At the GGA-PBE level, Li2TiWO6 in R3 (-2.25% uniaxial strain along [0001]) shows an average transverse strain of 0.561 %.
At the HSE level, a freestanding sheet of nickel(II) oxide (NiO) (using the SnO cell parameters) shows a net magnetization of 0.0 μB per atom.
According to GGA-PBEsol, Fe$_{2}$S$_{3}$O$_{12}$ in R$\bar{3}$ (biaxial ε$_{∥}$ = +2%, (0001) plane) has a strain perpendicular to the (0001) plane of -1.857 %.
At the GFN1-xTB (tight binding) level, 2H-WSSe (remark: doubtful: it relaxed to a cell whose proportions differ from the given one's by over 8%; without LO-TO splitting) shows a highest phonon wavenumber at q = 0 (without LO–TO splitting) of 419 cm^-1. In the lab, WSSe (Janus 2H-type monolayer, P3m1) shows a highest zone-centre phonon of 420 cm⁻¹ (monolayer, 298 K, Raman).
According to GGA-PBEsol, BAlN$_{2}$ in P3m1 has a crystal density of 3.345 g/cm^3, an average nearest-neighbor distance of 1.663 Å, a unit-cell parameter a of 2.839 Å, a lattice constant c of 14.04 Å and an average of the 4 shortest interatomic distances from the B site of 1.676 Å.
At the r²SCAN level, KBSi$_{2}$O$_{6}$ in P2$_{1}$2$_{1}$2$_{1}$ (external pressure of 1.5 GPa) shows an effective mass of electrons of 0.52 m_e.
According to GGA-PBEsol, Li$_{2}$AuAl$_{3}$O$_{6}$ in C2/m (remark: doubtful: it includes the strain energy of another functional's geometry) has a ΔH$_{f}$ of -2.3 eV atom⁻¹.
At the PBE+D3(BJ) level, Mg2Pb in Fm-3m (at 2 GPa) shows a computed energy gap of 0.0 eV.
According to r²SCAN, ordered PtGe$_{0.5}$Si$_{0.5}$ in Pmc2$_{1}$ has a density of states within about 0.2 eV of the Fermi energy of 0.214 states/eV per atom.
According to SevenNet-l3i5 (machine-learned potential), W$_{6}$MoN$_{7}$ in Cm (under uniaxial strain of +1% in the [010] direction) has a strain energy per atom of 0.951 meV per atom and a uniaxial stress σ (positive in tension) of 2.834 GPa.
At the SevenNet-l3i5 (machine-learned potential) level, Au$_{2}$CuIn in P3m1 shows a bulk modulus B of 91 GPa.
At the PBE+D3(BJ) level, Hg$_{3}$S$_{2}$Se in C2 (biaxial ε$_{∥}$ = +2%, (001) plane) shows a mean atomic volume of 25 Å³ per atom.
According to GGA-PBEsol, aluminum tantalate (AlTaO$_{4}$) in P2$_{1}$ has a mean atomic volume of 10 Å³ per atom. Experimentally, AlTaO4 (C2/m) has a volume of 11.73 Å³/atom (diffraction).
According to SevenNet-l3i5 (machine-learned potential), cubic antiperovskite Cu$_{3}$PdN (biaxial ε$_{∥}$ = -1.5%, (110) plane) has a mean atomic volume of 12 Å³ per atom.
According to GGA-PBEsol, Ti2TaRu3 in P4/mmm has a Drude ħω_p (rms average over x, y and z) of 4.183 eV, a free-carrier plasma energy in the ab plane of 4.407 eV, an ω$_{p}$ ∥ c of 3.695 eV, a (ρλ)_avg over directions of 13.73 10⁻¹⁶ Ω m², an in-plane ρ$_{0}$ × λ (⊥ c) of 12.86 10⁻¹⁶ Ω m² and a ρλ figure of merit for c-axis transport of 15.89 10⁻¹⁶ Ω m².
According to GFN1-xTB (tight binding), 3R-NbS2 in R3m (remark: doubtful: it relaxed to a cell whose proportions differ from the given one's by over 8%) has an elastic modulus C$_{44}$ of -18.98 GPa.
According to SevenNet-l3i5 (machine-learned potential), tin dioxide (SnO$_{2}$) in P4$_{2}$/nmc has a mean atomic volume of 12 Å³ per atom. When SnO2 (P42/mnm) is measured, the volume is 11.91 Å³/atom (diffraction).
At the GGA-PBE level, trigonal Te in P3121 shows an elastic modulus C$_{33}$ of 63.59 GPa, an elastic modulus C$_{44}$ of 29.19 GPa, a ν$_{VRH}$ of 0.214, a speed of sound (longitudinal, polycrystalline) of 2.587 km s⁻¹, an aggregate shear-wave velocity V$_{S}$ of 1.560 km s⁻¹ and a Debye characteristic temperature from elastic data of 157.0 K. Experimentally, it has a C33 of 71.7 GPa (single crystal), a C44 of 31.2 GPa (trigonal, single crystal, constant electric field), a Poisson's ratio of 0.33 (hexagonal), a longitudinal speed of sound of 2610 m/s, a transverse speed of sound of 1.41 km/s (polycrystal, 98% dense, ultrasonic pulse-echo) and a Debye temperature of 153 K (low temperature limit).
At the LDA level, Cs2HfPCl in P-6m2 (remark: doubtful: it includes the strain energy of another functional's geometry) shows a ΔH$_{f}$ of -0.8 eV atom⁻¹.
According to PET-OMAD-S (machine-learned potential), AlInO$_{3}$ in R3c (biaxial ε$_{∥}$ = -1.6%, (0001) plane) has a strain energy per atom of 7.384 meV per atom and an average in-plane stress (tensile positive) of -7.398 GPa.
According to LDA, Ru$_{3}$Cu in Pmm2 has a density of states within about 0.2 eV of the Fermi energy of 1.225 states/eV per atom and an average electron speed at the Fermi level of 2.812 10⁵ m/s.
According to r²SCAN, Na$_{3}$Ag$_{3}$FeO$_{4}$ in P6$_{3}$mc has a net magnetization of 0.0 μB per atom.
According to PBEsol+D3, wurtzite magnesium oxide in P6$_{3}$mc has an orientationally averaged effective hole mass (harmonic average) of 0.823 m_e.
According to LDA, TaW$_{2}$N$_{3}$ in P$\bar{6}$m2 (biaxial ε$_{∥}$ = -1%, (0001) plane) has a mean atomic volume of 10 Å³ per atom.
According to GGA-PBE, palladium ditelluride (PdTe$_{2}$) in Pbca (external pressure of 1 GPa) has a mean atomic volume of 25 Å³ per atom. In experiments on PdTe2 (P-3m1) at ambient pressure, the volume is 23.90 Å³/atom (113 K, diffraction).
At the HSE06@PBE level, ordered In$_{0.125}$Ga$_{0.875}$Se in P3m1 (+1.2% shear, axes [1$\bar{1}$00] and [0001]) shows a computed energy gap of 1.5 eV.
At the GLLB-SC level, ordered TiSn$_{0.5}$Si$_{0.5}$O$_{4}$ in Pmmm (external pressure of 16 GPa) shows an effective mass of electrons of 1.10 m_e.
According to WC, ReSSe in R3m has a density of states within about 0.2 eV of the Fermi energy of 0.679 states/eV per atom and an average electron speed at the Fermi level of 3.587 10⁵ m/s.
According to HSE06@PBE, Ga$_{2}$AlSb$_{3}$ in I$\bar{4}$m2 has a computed lowest direct bandgap of 1.019 eV.
According to HSE06@PBE, MgCdSnGeO6 in R3 (+2% uniaxial strain along [1-100]) has a computed energy gap of 3.1 eV.
At the PBE+U level, K$_{2}$CaCo$_{2}$F$_{8}$ in R$\bar{3}$m shows a unit-cell parameter a of 6.153 Å and a lattice constant c of 20.45 Å.
At the r²SCAN level, Pt3NiGe2Si2 in Pm (+1.2% uniaxial strain along [001]) shows a computed energy gap of 0.0 eV.